formula, symmetry, case, functional, remark, result, expt.
Cd1 Pb4 S6 Sn1, P-3m1, -, DFT (r2SCAN), without LO-TO splitting, ω_max(Γ) 245 cm⁻¹, -
ordered Cd0.4Hg0.4Zn0.2S, R3m, -0.75% equibiaxial strain in (0001), DD-RSH-CAM, -, calculated direct band gap 1.449 eV, -
ordered Y2Se0.5S1.5Te, C2, -, hybrid DFT (HSE06), -, average nearest-neighbor distance around Se (CN = 4) 2.819 Å; average nearest-neighbor distance around S (CN = 4) 2.733 Å, -
zircon-type YVO4, -, -, DFT (r2SCAN), -, second-order elastic constant C44 49.98 GPa; Poisson's ratio (Hill) 0.332; isotropic aggregate VP 7.076 km/s; polycrystalline transverse sound velocity 3.552 km/s; Debye temperature (elastic) 500.1 K, "C44 48.2 GPa (zircon, 300 K, ultrasonic); YVO4 (I41/amd): Poisson's ratio 0.33 (single crystal, Nd-doped)"
Al3 Rh1 Ru3 Ti1, Amm2, -, DFT (r2SCAN), -, electron-phonon coupling strength λ 0.186; mean free path le of conduction electrons at room temperature 16.09 nm, -
ordered Ta1.5Nb0.5Mo, P4/mmm, -, DFT (PBEsol), -, in-plane ρλ product 5.387 10⁻¹⁶ Ω m²; ρλ along the c-axis 8.521 10⁻¹⁶ Ω m²; Poisson's ratio (Hill) 0.368; isotropic aggregate VP 4.763 km/s; polycrystalline transverse sound velocity 2.175 km/s; Debye temperature (elastic) 285.4 K, -
InAl2As3, Imm2, -, GFN1-xTB (tight binding), without LO-TO splitting, ω_max(Γ) 374 cm⁻¹, -
Pd5InSb, P4/mmm, -, WC, -, enthalpy of formation -0.42 eV per atom, -
Li2 O4 Sr1 Ti1, I-42m, -, BEEF-vdW, -, reciprocal of the direction-averaged inverse hole effective mass 3.438 m0; polycrystalline shear modulus in the Voigt-Reuss-Hill approximation 36.00 GPa; Hill Young's modulus EH 93.12 GPa; second-order elastic constant C11 160.7 GPa; second-order elastic constant C12 58.36 GPa, -
BaPdH6, R-3m, -, hybrid DFT (HSE06), -, wavenumber of the lowest-lying optical phonon at the Brillouin zone centre (negative if imaginary) 76.52 cm⁻¹, -
Cu1 In1 La2 Si2, P-6m2, -, DFT (r2SCAN), doubtful, free-carrier plasma energy in the c direction 1.048 eV, -
Mn3 Sn1, Pm-3m, -, HISS, not the ground state; without LO-TO splitting, ω_max(Γ) 190 cm⁻¹, -
kesterite Ag2ZnSiS4, -, -, DFT (LDA), -, reciprocal of the direction-averaged inverse hole effective mass 0.859 m0, -
Cl6 Cs1 In1 Na2, R3, -, HISS, without LO-TO splitting, ω_max(Γ) 279 cm⁻¹, -
Co4 Cr3 Ge2, P-3m1, -, DFT (PBEsol), -, density of states within about 0.2 eV of the Fermi energy 0.903 states/eV per atom; spin polarization ratio near the Fermi energy 24.87 %; polycrystalline shear modulus in the Voigt-Reuss-Hill approximation 75.51 GPa; Hill Young's modulus EH 204.4 GPa; second-order elastic constant C11 375.6 GPa; second-order elastic constant C12 190.4 GPa, -
Ca1 La1 Ru2 Sn2, P4mm, +1.5% equibiaxial strain in (001), rev-vdW-DF2, -, density of states within about 0.2 eV of the Fermi energy 0.636 states/eV per atom; total energy per atom referenced to zero strain 5.643 meV per atom; average of the two in-plane principal stresses (tension taken as positive) 2.421 GPa, -